- Cu₄₈Sn₁₅Sb (space group Fmm2, No. 42): r²SCAN magnetic moment per atom 0.0 μB per atom
- La₂Al₂Sn (space group P4/mbm, No. 127): r²SCAN magnetic moment per atom 0.0 μB per atom
- Zr₂O (space group P312, No. 149): r²SCAN+rVV10 magnetic moment per atom 0.0 μB per atom
- LaNi2ZnAl4 (space group Immm): revTPSS magnetic moment per atom 0.0 μB per atom
- ScRh2Si (space group Cmcm): r²SCAN magnetic moment per atom 0.0 μB per atom
- SmIO5 (space group C2/c): r²SCAN+rVV10 (remark: 4f moments left out) magnetic moment per atom 0.0 μB per atom
- W₅InB₁₈ (space group P3m1, No. 156): r²SCAN magnetic moment per atom 0.0 μB per atom
- CdZn₂Te₃ (space group Cc, No. 9): HSEsol magnetic moment per atom 0.0 μB per atom
- Ti₂Ta₃Mo₄ (space group P3̄m1, No. 164): r²SCAN magnetic moment per atom 0.0 μB per atom
- Mg₂ZrRh₃ (space group P3̄m1, No. 164): r²SCAN magnetic moment per atom 0.0 μB per atom
- BaZrTe₃ (space group Pnma, No. 62): r²SCAN magnetic moment per atom 0.0 μB per atom
- ordered Cd₀.₂₅Zn₀.₇₅Se (space group I4̄2m, No. 121): r²SCAN magnetic moment per atom 0.0 μB per atom
- AgIn₂AsTe₂ (space group I4̄m2, No. 119): r²SCAN magnetic moment per atom 0.0 μB per atom
- Ag2ZnSiO4 (space group Pc): r²SCANh magnetic moment per atom 0.0 μB per atom
- Gd₄Ni₃Bi₈ (space group P4̄2m, No. 111): r²SCAN magnetic moment per atom 0.0 μB per atom
- ErMgNi (space group Cmcm, No. 63): r²SCAN (remark: 4f moments left out) magnetic moment per atom 0.0 μB per atom
- orthorhombic La₂Ti₂O₇ (space group Cmc2₁, No. 36): r²SCAN+rVV10 magnetic moment per atom 0.0 μB per atom
- TiSnO₃ (space group I4/m, No. 87): HSE magnetic moment per atom 0.0 μB per atom
- PtN₂ (space group Pa3̄, No. 205): r²SCAN+rVV10 magnetic moment per atom 0.0 μB per atom
- Ag₂SiS₃ (space group P2₁/c, No. 14): r²SCAN+rVV10 magnetic moment per atom 0.0 μB per atom
- Hg4CdGa2Te8 (space group I-4m2): r²SCAN+rVV10 magnetic moment per atom 0.0 μB per atom
- RuIn₃₁P₃₂ (space group Cmm2, No. 35): r²SCAN+rVV10 magnetic moment per atom 0.0 μB per atom
- CuNbTe₂ (space group P2₁/m, No. 11): r²SCAN magnetic moment per atom 0.0 μB per atom
- Co₆AlSi (space group P4/mmm, No. 123): r²SCAN magnetic moment per atom 1.1 μB per atom
- FeNi₄ (space group I4/m, No. 87): r²SCAN magnetic moment per atom 1.2 μB per atom [experiment: Fe0.2Ni0.8 (alloy, Fm-3m): saturation moment per atom 1.06 μB (magnetization below 5 K)]
- HfCo₃ (space group Pm3̄m, No. 221): r²SCAN magnetic moment per atom 0.7 μB per atom [experiment: HfCo3 (C15, Fd-3m): saturation moment per atom 0.09 μB]
- Cs3IrF7 (space group P4/mbm): r²SCAN (remark: the magnetic order is undecided) magnetic moment per atom 0.1 μB per atom
- 4H-SnS₂: HSE06+D3 magnetic moment per atom 0.0 μB per atom
- Ni₃RhGe₂ (space group Pmc2₁, No. 26): r²SCAN magnetic moment per atom 0.0 μB per atom
- Zr₂AgCd (space group P4mm, No. 99): r²SCAN magnetic moment per atom 0.0 μB per atom
- Y₂Au₂Sn (space group P4₂/mnm, No. 136): r²SCAN+rVV10 magnetic moment per atom 0.0 μB per atom
- HfB (space group R3̄m, No. 166): r²SCAN magnetic moment per atom 0.0 μB per atom